DFT results

- tetragonal TaNbC2 (P4/mmm): r2SCAN volume 11 Å3/atom
- Zr3Mn3AlAs2 (P-62m): r2SCAN volume 17 Å3/atom
- hexagonal InMoN2 (P-6m2): r2SCAN volume 13 Å3/atom
- Heusler Ni2TaAl: r2SCAN volume 13 Å3/atom
- hexagonal Pd6As2P (P-62m): r2SCAN volume 15 Å3/atom
- rhombohedral BaSO4 (R3m): r2SCAN volume 15 Å3/atom [observed: BaSO4 (Pnma): volume 14.46 Å³/atom (diffraction)]
- brannerite-type MgV2O6 (C2/m): r2SCAN volume 11 Å3/atom [observed: volume 11.28 Å³/atom (diffraction)]
- tetragonal Ra3ZrO5 (P4/mmm): r2SCAN volume 19 Å3/atom
- monoclinic WIr2 (C2/m): r2SCAN volume 15 Å3/atom
- fluorite-type ScH2: r2SCAN volume 9 Å3/atom [observed: volume 9.12 Å³/atom (diffraction)]
- orthorhombic DyNiGe2 (Cmcm): r2SCAN volume 17 Å3/atom [observed: DyNiGe2 (Immm): volume 18.22 Å³/atom (293 K, diffraction)]
- tetragonal BaBiO2Br (P4/nmm): r2SCAN+rVV10 volume 21 Å3/atom
- monoclinic InSbO4 (P2/c): optB86b-vdW volume 12 Å3/atom
- hexagonal Ti3Nb2Si3 (P63/mcm): r2SCAN volume 16 Å3/atom
- AcPtSi (I41md): r2SCAN volume 24 Å3/atom
- cubic NpSi3 (Pm-3m): r2SCAN volume 16 Å3/atom
- NiIn2 (P4/mmm): r2SCAN volume 19 Å3/atom
- orthorhombic YPtGa (Pnma): r2SCAN volume 19 Å3/atom
- orthorhombic SmCdSn (Pnma): PBEsol volume 25 Å3/atom
- monoclinic PdPtCu (P2/m): r2SCAN volume 14 Å3/atom
- SrNi2B2 (I4/mmm): r2SCAN volume 14 Å3/atom
- orthorhombic TlAlSi2As4 (Ima2): r2SCAN+rVV10 volume 28 Å3/atom
- tetragonal CaNd2SnC (P4/mmm): r2SCAN volume 26 Å3/atom
- OsAl3 (P63/mmc): r2SCAN volume 15 Å3/atom
- hexagonal Ba2NiSi3 (P-62m): r2SCAN volume 24 Å3/atom
- Cu3Au-type Pt3In: PBE volume 17 Å3/atom [observed: volume 15.86 Å³/atom (diffraction)]
- hexagonal Li3N (P63/m): r2SCAN volume 10 Å3/atom [observed: Li3N (P6/mmm): volume 11.36 Å³/atom (diffraction)]
- NdNiGe (Pnma): r2SCAN volume 19 Å3/atom
- La4Cu2S3 (P-3m1): PBE volume 24 Å3/atom
- monoclinic BaSnI4 (C2/m): HSE06+D3 volume 44 Å3/atom
- KBa2AlTe4 (I-42m): r2SCAN+rVV10 volume 36 Å3/atom
- Mg3AlP3 (P21/c): r2SCAN volume 22 Å3/atom